{"formula": "damiaoite (PtIn2)", "case": "under biaxial strain of +2.4% in the (111) plane", "xc": "BLYP", "volume [Å³/atom]": 24.8, "measured": "unstrained PtIn2 (Fm-3m): volume 21.48 Å³/atom (diffraction)"}
{"formula": "CdZn2Te3", "sg": "Cmc21", "xc": "DFT-PBEsol", "volume [Å³/atom]": 29.9}
{"formula": "LiNi2P2", "sg": "I4/mmm, tetragonal", "case": "under biaxial strain of +4.5% in the (001) plane", "xc": "DFT (r2SCAN)", "volume [Å³/atom]": 13.5, "measured": "unstrained LiNi2P2 (I4/mmm): volume 13.04 Å³/atom (diffraction)"}
{"formula": "Sn2GePb5", "sg": "Cmm2, orthorhombic", "case": "under biaxial strain of +3% in the (001) plane", "xc": "DFT (r2SCAN)", "volume [Å³/atom]": 38.5}
{"formula": "L11 PtCu", "sg": "R-3m, rhombohedral", "xc": "PET-OMat-S (machine-learned potential)", "volume [Å³/atom]": 13.9}
{"formula": "HfRuNiAl", "sg": "F-43m, cubic", "xc": "DFT (r2SCAN)", "volume [Å³/atom]": 14.6}
{"formula": "CaIrN", "sg": "P42/mmc, tetragonal", "xc": "hybrid DFT (HSE06)", "remark": "doubtful: it relaxed to a cell whose proportions differ from the given one's by over 8%", "volume [Å³/atom]": 16.6}
{"formula": "Na3As", "sg": "Pm-3m, cubic", "xc": "WC", "volume [Å³/atom]": 44.2, "measured": "Na3As (P63/mmc): volume 25.17 Å³/atom (diffraction)"}
{"formula": "NbPd3", "sg": "Fmmm, orthorhombic", "xc": "BEEF-vdW", "volume [Å³/atom]": 15.9, "measured": "NbPd3 (I4/mmm): volume 14.90 Å³/atom (diffraction)"}
{"formula": "SnGe8Pb3", "sg": "Pmm2, orthorhombic", "case": "under an applied pressure of 1.5 GPa", "xc": "hybrid DFT (HSE06)", "volume [Å³/atom]": 27.4}
{"formula": "Ti4RuPd", "sg": "P4/mmm, tetragonal", "case": "under biaxial strain of -2% in the (001) plane", "xc": "HISS", "volume [Å³/atom]": 15.1}
{"formula": "AgNi2AlO4", "sg": "I-42m, tetragonal", "case": "under biaxial strain of -1.2% in the (110) plane", "xc": "DFT-PBEsol", "volume [Å³/atom]": 11.3}
{"formula": "AlTe", "sg": "R-3m", "xc": "rev-vdW-DF2", "volume [Å³/atom]": 31.4}
{"formula": "Ir4Cu3", "sg": "R3, rhombohedral", "case": "under an applied pressure of 20 GPa", "xc": "optB88-vdW", "volume [Å³/atom]": 12.7}
{"formula": "ordered In0.5Al0.5N", "sg": "I-42d, tetragonal", "case": "ε_[001] = -1.5%, uniaxial", "xc": "DFT-PBEsol", "volume [Å³/atom]": 12.6}
{"formula": "HfNi5Al4", "sg": "P4/mmm", "xc": "hybrid DFT (HSE06)", "volume [Å³/atom]": 12.6}
{"formula": "AgPt2Si", "sg": "C2/m, monoclinic", "xc": "DFT (r2SCAN)", "volume [Å³/atom]": 15.7}
{"formula": "YInO3", "sg": "P63cm", "xc": "DFT-PBEsol", "volume [Å³/atom]": 13.9, "measured": "volume 13.86 Å³/atom (diffraction)"}
{"formula": "Mo3Rh2Cu3", "sg": "P-4m2, tetragonal", "xc": "DFT-PBEsol", "volume [Å³/atom]": 13.5}
{"formula": "ordered SrS0.5Te0.5", "sg": "R-3m, rhombohedral", "xc": "PBEsol+D3(BJ)", "volume [Å³/atom]": 30.1}
{"formula": "ordered PbS0.2Se0.8", "sg": "C2/m, monoclinic", "xc": "hybrid DFT (HSE06)", "volume [Å³/atom]": 28.8}
{"formula": "FrCs2I2Br", "sg": "Cm, monoclinic", "xc": "DFT-PBEsol", "volume [Å³/atom]": 53.5}
{"formula": "Ba2PtH4", "sg": "I4/mmm, tetragonal", "xc": "B3PW91", "volume [Å³/atom]": 17.6}
{"formula": "Bi2Te2Se", "sg": "Immm, orthorhombic", "xc": "DFT-PBEsol", "volume [Å³/atom]": 32.9}